First-principles data

| formula | space group | system | method | cell volume per atom [Å3/atom] | observed |
|---|---|---|---|---|---|
| TaTi2Mo5 | I4/mmm | - | PET-OMAD-S (machine-learned potential) | 15.5 | - |
| LaLuScMg3 | I4/mmm | - | DFT-HSE06 | 27.0 | - |
| K2RbLaI6 | R3 | - | SevenNet-l3i5 (machine-learned potential) | 53.9 | - |
| Hf2ZrCN2 | P3m1 | -1.5% [11-20] uniaxial strain | DFT-PBEsol | 11.8 | - |
| RbO2Cl | Cmcm | - | AM05 | 21.3 | - |
| SnHg2ZnTe4 | P3m1 | - | PET-OMat-S+D3(BJ) (machine-learned potential) | 35.4 | - |
| Sn6STe5 | C2/m | - | optB88-vdW | 33.0 | - |
| hexagonal tungsten carbide | - | +2.4% [0001] uniaxial strain | optPBE-vdW | 10.8 | unstrained WC (P-6m2): volume = 10.38 Å³/atom (300 K, diffraction) |